| compound | space group | measured | theory | remark | volume [Å³ per atom] |
|---|---|---|---|---|---|
| MgZnO2 | P4/nmm | - | HSE06 hybrid DFT | - | 9.5 |
| Sn5CdTe5Se | Cm, No. 8 | - | r2SCAN meta-GGA | - | 31.4 |
| Mg2Al3GaO8 | R-3m | - | SevenNet-l3i5 (machine-learned potential) | - | 10.0 |
| Ca3HfSn2N6 | C2/m, No. 12 | - | r2SCAN meta-GGA | - | 13.1 |
| In2Si2O7 | Fd-3m | In2Si2O7 (C2/m): volume = 11.89 Å³/atom (300 K, diffraction) | rSCAN | - | 9.5 |
| InGaSSe | Pmn21, No. 31 | - | DFT (PBEsol) | - | 22.7 |
| Mn2Al5Cd7 | C2, No. 5 | - | PET-OMat-S (machine-learned potential) | - | 19.0 |
| Nb | Im-3m, No. 229 | volume = 18.56 Å³/atom (diffraction) | r2SCAN-L | - | 18.1 |
| Cd2Si | Fm-3m, No. 225 | - | DFT (PBEsol) | - | 21.5 |
| BAl4PSb2As2 | Pm | - | MACE-MPA-0 (machine-learned potential) | - | 23.1 |
| AlZn2SbO6 | R3, No. 146 | - | HSE06 hybrid DFT | - | 10.1 |
| MnIrSi2 | C2/m, No. 12 | - | DFT (PBEsol) | - | 11.8 |
| C40 TiSi2 | P6222, No. 180 | TiSi2 (Fddd): volume = 14.14 Å³/atom (diffraction) | HISS | - | 13.7 |
| Rh3Co3Al2 | Pm, No. 6 | - | DFT (PBEsol) | - | 12.4 |
| Cu2Al | P-3m1, No. 164 | - | EAM (force field) | - | 11.5 |
| DyCd2 | P6/mmm | - | MACE-MPA-0 (machine-learned potential) | - | 24.6 |
| LiP | P21/c, No. 14 | volume = 15.58 Å³/atom (diffraction) | r2SCAN+rVV10 | - | 15.5 |
| Ba2Ag4Sn2SeS5Te2 | P1, No. 1 | - | DFT (PBEsol) | - | 26.8 |
| Ca3TaN3 | Cmcm | - | DFT (PBEsol) | - | 16.7 |
| Al2Co2Ni2CuAg | Cmmm, No. 65 | - | HSE03 | doubtful | 12.8 |
| Sn5As4P | I4/mmm | - | r2SCAN meta-GGA | - | 23.3 |
| Zr2TiSnO8 | Pmma, No. 51 | - | r2SCAN meta-GGA | - | 12.1 |
| Ti12Al2SnPb | P3m1, No. 156 | - | r2SCAN meta-GGA | - | 17.4 |
| W3Cu2Al4 | C2/m | - | r2SCAN meta-GGA | - | 14.3 |
| Pt4Zn3Au | Fmm2, No. 42 | - | SG4 | - | 14.7 |
| In3Al4P2As5 | Cm, No. 8 | - | DFT (PBEsol) | - | 24.2 |
| Cu2HgGeSSe3 | Cm, No. 8 | - | PET-OMAD-S (machine-learned potential) | - | 21.8 |
| ScAgCuIn | F-43m | - | r2SCAN+D3(BJ) | - | 17.3 |
| KZrTe2 | R3m, No. 160 | - | r2SCAN meta-GGA | - | 31.6 |
| ZrZn2Al5 | P-1, No. 2 | - | HSE06 hybrid DFT | - | 17.1 |
| Ga2Se2Te | I41md, No. 109 | volume = 28.26 Å³/atom (diffraction) | PET-MAD-S 1.6 (machine-learned potential) | - | 29.0 |
| PbTe3 | P4/mmm, No. 123 | - | SG4 | - | 31.9 |